Computed values

Calculations on GeH3BCl5NSi (P21/m) with LDA yield a cell volume per atom of 18 Å3/atom. Calculations on Ge3Bi2Te6 (R3m) (at 6 GPa) with r²SCAN+rVV10 yield a cell volume per atom of 27 Å3/atom. Measurements on Ge3Bi2Te6 (R3m) at ambient pressure find a volume of 28.37 Å³/atom (diffraction). With r2SCAN, we obtain for tetragonal Ca1 Ge1 Pd2 Si1 (P4/nmm) a ρ_calc of 6.474 g/cm³, an average nearest-neighbour interatomic distance of 2.589 Å, a cell parameter a of 4.285 Å, a c-axis lattice parameter of 9.883 Å and an average first-shell bond length around the Pd site of 2.486 Å. With TASK, we obtain for Ta4IrPt3Al4 (Amm2) (at 10 GPa) a mean density of states in a window of roughly ±0.4 eV centred on E_F of 0.470 states/eV per atom. Calculations on C40 vanadium disilicide (P6222) (uniaxially strained by +1% along [0001]) with MVS yield a mean density of states in a window of roughly ±0.2 eV centred on E_F of 0.515 states/eV per atom. With PBEsol0, we obtain for rhombohedral Hf3 Se5 Te1 (R3) a calculated bandgap energy of 1.5 eV. With PBEsol, we obtain for orthorhombic In1 N3 Sc1 Y1 (Imm2) a calculated bandgap energy of 1.1 eV. Calculations on rhombohedral Be2 Mg3 Se2 Te3 (R3m) with HSE06 yield a cell parameter a of 4.160 Å, a c-axis lattice parameter of 52.43 Å, a ρ_calc of 4.004 g/cm³, an average nearest-neighbour interatomic distance of 2.504 Å, a shortest Te nearest-neighbour distance of 2.414 Å and a longest center-to-vertex distance in the Te coordination polyhedron of 2.787 Å. With SevenNet-l3i5 (machine-learned potential), we obtain for orthorhombic Au4 Li3 (Immm) a polycrystalline shear modulus in the Voigt-Reuss-Hill approximation of 22.33 GPa, a polycrystalline Young's modulus (Hill) of 59.96 GPa, a Poisson's ratio ν_H in the Hill approximation of 0.342, a longitudinal acoustic velocity (polycrystalline average) of 2.807 km s⁻¹, a polycrystalline transverse sound velocity of 1.375 km s⁻¹ and a θ_D from elastic constants of 181.5 K. Calculations on cubic Hf3 Pt1 (Pm-3n) with HSE06 yield a cell volume per atom of 20 Å3/atom. Calculations on NiPt3Si8 (Pm-3m) (+2.4% biaxial strain in the (110) plane, other dimensions held) with r2SCAN (remark: doubtful: two programs disagree under PBEsol) yield a n at 193 nm of 1.994. With SevenNet-l3i5 (machine-learned potential), we obtain for Rb5CuBiAs (R3m) an elastic stiffness coefficient c44 of 0.94 GPa, a Poisson's ratio ν_H in the Hill approximation of 0.424, a longitudinal acoustic velocity (polycrystalline average) of 2.060 km s⁻¹, a polycrystalline transverse sound velocity of 0.747 km s⁻¹ and a θ_D from elastic constants of 73.98 K. Calculations on LiHg2GaTe4 (I-4) with PBEsol yield a ρ_calc of 6.492 g/cm³, an average nearest-neighbour interatomic distance of 2.686 Å, a cell parameter a of 6.302 Å, a c-axis lattice parameter of 12.73 Å and an average of the 4 shortest interatomic distances from the Li site of 2.686 Å. With EAM (force field), we obtain for hexagonal Fe4 Ni1 Pt1 (P6/mmm) (+1% isotropic strain within the (0001) plane) a strain energy E_s of 3.036 meV per atom and an average in-plane stress (tensile positive) of 4.130 GPa. Calculations on CaB6 (Pm-3m) with PBEsol yield a cell volume per atom of 10 Å3/atom. When it is measured, the volume is 10.21 Å³/atom (diffraction). Calculations on tetragonal Al5 As4 Sb1 (I-4) with LDA (remark: doubtful: it includes the strain energy of another functional's geometry) yield a formation energy of -0.4 eV atom⁻¹. Calculations on CaMg2CdTe3Se (P1) with sX-LDA (remark: doubtful: it includes the strain energy of another functional's geometry) yield a total-energy difference E − E(ordered Immm) of -6.262 meV per atom. With HSE06, we obtain for orthorhombic perovskite SRO a mean density of states in a window of roughly ±0.4 eV centred on E_F of 0.108 states/eV per atom, a spin polarization ratio near the Fermi energy of -99.81 % and a maximum local spin moment of 1.280 Bohr magnetons. Experimentally, it has an ordered moment of 1.4 μB (for Ru, at a low temperature, by neutron diffraction, on a powder). With PBEsol+DMFT, we obtain for tetragonal Ir8 Ni1 (I4/mmm) a largest screened d-shell local moment in the paramagnetic phase of 0.113 Bohr magnetons, a highest instantaneous on-site magnetic moment of the d electrons of 1.070 Bohr magnetons and a quasiparticle mass renormalisation of 1.060. With CHGNet 0.3.0 (machine-learned potential), we obtain for VRh (P4/mmm) (+1.12% shear strain between [110] and [001]) (remark: doubtful: it relaxed to a cell whose proportions differ from the given one's by over 8%) a strain energy E_s of 0.249 meV per atom and a shear component of the stress tensor of 0.506 GPa. With r2SCAN, we obtain for orthorhombic Ge8 Hf1 Ti2 Zr1 (Pmm2) a calculated bandgap energy of 0.0 eV. Calculations on RhNi6Au (P4/mmm) with r2SCAN yield a mean density of states in a window of roughly ±0.2 eV centred on E_F of 1.093 states/eV per atom, a spin polarization ratio near the Fermi energy of -72.36 % and a maximum local spin moment of 0.931 Bohr magnetons. Calculations on CrRh4 (I4/m) (-3% biaxial strain in the (001) plane) with r2SCAN yield a cell volume per atom of 13 Å3/atom. With PBEsol, we obtain for ZrPo (P63/mmc) (+1.5% uniaxial strain along [1-100]) a cell volume per atom of 25 Å3/atom. In experiments on unstrained ZrPo (P63/mmc), the volume is 24.30 Å³/atom (diffraction).